Calculated properties

[HSEsol] ordered Ga0.625Al0.375As (P-4) (remark: without LO-TO splitting): highest zone-center phonon frequency = 378 cm-1
[DFT-r2SCAN] CaMgMn2O4 (Cmmm) (remark: without LO-TO splitting): highest zone-center phonon frequency = 531 cm-1
[DFT-HSE06] NbTiAgBaO6 (F-43m) (remark: without LO-TO splitting): highest zone-center phonon frequency = 856 cm-1
[r2SCANh] scandium tantalate (ScTaO4) (I41/a) (remark: without LO-TO splitting): highest zone-center phonon frequency = 877 cm-1
[DFT-r2SCAN] ordered Sc0.25Ga0.75N (Cm) (remark: without LO-TO splitting): highest zone-center phonon frequency = 699 cm-1
[DFT-HSE06] Al2BeMgSrN4 (P2/m) (remark: without LO-TO splitting): highest zone-center phonon frequency = 877 cm-1
[DFT-r2SCAN] VTaNiO6 (C2/m) (remark: without LO-TO splitting): highest zone-center phonon frequency = 885 cm-1
[HSEsol] zinc-blende indium arsenide (F-43m) (remark: without LO-TO splitting): highest zone-center phonon frequency = 219 cm-1; vs expt.: highest zone-centre phonon 215 cm⁻¹ (polycrystal, far-infrared reflectivity)
[r2SCAN+U] Mo3V2O14 (P2/c) (remark: without LO-TO splitting): highest zone-center phonon frequency = 1021 cm-1
[DFT-HSE06] ZrTi3O8 (P2) (remark: without LO-TO splitting): highest zone-center phonon frequency = 825 cm-1
[DFT-r2SCAN] Zn8Si18O47B2 (C2) (remark: without LO-TO splitting): highest zone-center phonon frequency = 1428 cm-1
[DFT-r2SCAN] Ti2NiZn3O9 (P3c1) (remark: without LO-TO splitting): highest zone-center phonon frequency = 790 cm-1
[DFT-r2SCAN] Ca2AgO3 (P-1) (remark: without LO-TO splitting): highest zone-center phonon frequency = 491 cm-1
[DFT-HSE06] pyrochlore cadmium pyroniobate (remark: without LO-TO splitting): highest zone-center phonon frequency = 906 cm-1
[DFT-r2SCAN] CdCaF4 (I41/amd) (remark: without LO-TO splitting): highest zone-center phonon frequency = 401 cm-1
[DFT-r2SCAN] Hf4Gd2O11 (Cm) (remark: without LO-TO splitting): highest zone-center phonon frequency = 732 cm-1
[DFT-r2SCAN] silver niobate (AgNbO3) (R3c) (remark: without LO-TO splitting): highest zone-center phonon frequency = 889 cm-1
[DFT-r2SCAN] aluminum titanate (Al2TiO5) (C2/c) (remark: without LO-TO splitting): highest zone-center phonon frequency = 828 cm-1
[DFT-r2SCAN] Mg2Si5O12 (I222) (remark: without LO-TO splitting): highest zone-center phonon frequency = 1173 cm-1
[r2SCAN+rVV10] MgK2Te2 (Cmc21) (remark: without LO-TO splitting): highest zone-center phonon frequency = 249 cm-1
[DFT-r2SCAN] magnesium molybdate (MgMoO4) (C2/m) (remark: without LO-TO splitting): highest zone-center phonon frequency = 993 cm-1
[DFT-r2SCAN] HgTiO3 (R3c) (remark: without LO-TO splitting): highest zone-center phonon frequency = 769 cm-1
[r2SCANh] ZnMg3Ca2P4 (P-3m1) (remark: without LO-TO splitting): highest zone-center phonon frequency = 367 cm-1
[DFT-r2SCAN] InBiTl2S4 (C2/m) (remark: without LO-TO splitting): highest zone-center phonon frequency = 263 cm-1
[r2SCAN+U] MnTiO3 (R3c) (remark: without LO-TO splitting): highest zone-center phonon frequency = 773 cm-1; vs expt.: MnTiO3 (ilmenite, R-3): highest zone-centre phonon 684 cm⁻¹ (ceramic, 300 K, Raman spectroscopy)
[r2SCANh] TaInO3 (R3m) (remark: without LO-TO splitting): highest zone-center phonon frequency = 550 cm-1
[DFT-r2SCAN] YNa4Sb3Se8 (R-3m) (remark: without LO-TO splitting): highest zone-center phonon frequency = 203 cm-1
[r2SCAN+rVV10] GaBeAsTe (R3m) (remark: without LO-TO splitting): highest zone-center phonon frequency = 534 cm-1
[DFT-HSE06] Sn2TiSiO6 (R3m) (remark: without LO-TO splitting): highest zone-center phonon frequency = 826 cm-1
[PBE0] TiGaAcSrO6 (P42/mmc) (remark: without LO-TO splitting): highest zone-center phonon frequency = 811 cm-1
[r2SCANh] bismuth oxide (Bi2O3) (R-3c) (remark: without LO-TO splitting): highest zone-center phonon frequency = 551 cm-1
[r2SCAN+rVV10] K3SbSeS3 (R3c) (remark: without LO-TO splitting): highest zone-center phonon frequency = 370 cm-1